When In2GaB2P5 (R3m) is calculated with r²SCAN, the theoretical VBM–CBM gap is 0.18 eV.

When orthorhombic TiNiSi (Pnma) (-1.5% biaxial strain in the (010) plane) is calculated with PBEsol, the cell volume per atom is 12.6 Å^3/atom. In the lab, unstrained TiNiSi (Pnma) shows a volume of 13.19 Å³/atom (diffraction).

When YPt2PbP (P4/nmm) is calculated with PBE, the formation enthalpy is -0.61 eV per atom.

We ran PBE on Hg6SSe5 (Cm) and found that its cell volume per atom is 30.2 Å^3/atom.

We ran r²SCAN on B2 TiCo (Pm-3m) and found that its cell volume per atom is 13.3 Å^3/atom.

When BaGeCl4 (P4/nmm) is calculated with rev-vdW-DF2, the formation enthalpy is -1.84 eV per atom.

When CSi9 (I-4m2) is calculated with PBEsol, the lattice parameter a is 3.682 Å, the unit cell dimension c is 26.21 Å, the mass per unit volume is 2.474 g/cm^3 and the average nearest-neighbor distance is 2.240 Å.

We ran PBEsol on ReSeO6 (P6/mmm) (remark: doubtful) and found that its average DOS within approximately ±0.4 eV of the Fermi level is 0.187 states/eV per atom.

We ran LDA on beta-tin silicon (I41/amd) and found that its average DOS within approximately ±0.2 eV of the Fermi level is 0.351 states/eV per atom, its mean Fermi speed is 12.77 10⁵ m/s, its direction-averaged Drude plasma frequency is 10.65 eV, its ω_p (basal plane) is 10.54 eV, its free-carrier plasma energy in the c direction is 10.85 eV and its ρ_0λ averaged over transport directions is 6.127 10⁻¹⁶ Ω m².

We ran PBE0 on Ge3Si (P63mc) (+4.5% shear strain between [0001] and [1-100]) and found that its theoretical minimum direct energy gap is 1.381 eV.

When B2AlP2As (P3m1) (+1.2% [0001] uniaxial strain) is calculated with PET-MAD-S 1.6 (machine-learned potential), the strain energy is 1.856 meV/atom and the uniaxial stress σ (positive in tension) is 3.283 GPa.

When rhombohedral antimony selenide (R-3m) is calculated with LDA (remark: without LO-TO splitting), the ω_max(Γ) is 207 cm^-1. In experiments on Sb2Se3 (Pnma), the highest zone-centre phonon is 213 cm⁻¹ (at 300 K, by Raman spectroscopy, on a single crystal).

We ran PBE on In2GaAs3 (Cc) and found that its mass per unit volume is 5.259 g/cm^3, its average nearest-neighbor distance is 2.557 Å, its lattice parameter a is 7.397 Å, its length of lattice vector b is 12.84 Å, its unit cell dimension c is 7.385 Å and its cell angle beta (conventional cell) is 109.3 °.

We ran MACE-MPA-0 (machine-learned potential) on HgMnSeTe (P3m1) and found that its cell volume per atom is 31.5 Å^3/atom.

When HfSi3O8 (C2) is calculated with MACE-MPA-0 (machine-learned potential), the cell volume per atom is 17.7 Å^3/atom.

We ran HSE06 on BeO (F-43m) and found that its theoretical minimum direct energy gap is 9.309 eV. As measured, BeO (P63mc) has a band gap of 10.6 eV.